DFT (r2SCAN) gives orthorhombic CaTi₂O₅ (No. 62) (spin-unpolarized) an atomic volume of 10.8 Å3/atom.
DFT (r2SCAN) gives a (010)-oriented surface of orthorhombic Y₆Rh₅Cu (No. 65) (alternative slab cut) a surface energy per unit area of 1.34 J/m2.
DFT (r2SCAN) predicts that tetragonal Au₄O₅Te (No. 119) has an atomic volume of 15.8 Å3/atom.
DFT (r2SCAN) predicts that TiO₂-II (No. 60) (spin-unpolarized) has a calculated energy gap of 3.05 eV. As measured, TiO2 (Pbcn) has a band gap of 3.18 eV (powder, nanostructure, valence-loss EELS and UV-VIS diffuse reflectance).
DFT (r2SCAN) gives tetragonal Co₅Pd₃ (No. 129) an atomic volume of 12.6 Å3/atom.
DFT (r2SCAN) predicts that Zr3TiN4 (R-3m) has a ΔHf of -1.90 eV atom⁻¹.
G0W0 from HSE06 with spin-orbit coupling gives monoclinic Li₂MgAs₂ (No. 12) (start: HSE06) an energy margin of the topological classification (G0W0) of 0.24 eV and an E_inv (G0W0, negative for inverted bands) of 0.24 eV.
r2SCAN+U gives VBrF2 (I41/amd) an energy gain of the most stable altermagnetic configuration over the lowest non-altermagnetic one of -13.4 meV per magnetic atom.
r2SCAN+U predicts that monoclinic BaV₆O₁₆ (No. 8) has a crystal density of 2.80 g/cm^3 and an E_hull (compound itself excluded from the hull) of 36 meV atom⁻¹.
r2SCAN+U predicts that cubic Mn₅O₈ (No. 212) has a crystal density of 4.63 g/cm^3 and an E_hull (compound itself excluded from the hull) of 45 meV atom⁻¹. Experimentally, Mn5O8 (phase not stated) has a density of 4.85 g/cm³ (293 K).
PBEsol+DMFT at 600 K with a fixed double counting, paramagnetic gives orthorhombic CaNi₂SiH (No. 63) a paramagnetic DMFT band gap of 0.0 eV, a m*/m_band (DMFT) of 1.20, a DMFT-calculated electronic heat capacity coefficient per f.u. of 4.7 mJ/(mol K²), a largest single-axis instantaneous local moment from dynamical mean-field theory of 0.95 μ_B and a maximum single-axis long-lived local moment of the paramagnetic phase from DMFT of 0.10 μ_B.
r2SCAN+rVV10 gives the (111) surface of PCl5 (P4/nmm) an ionisation energy of 5.89 eV.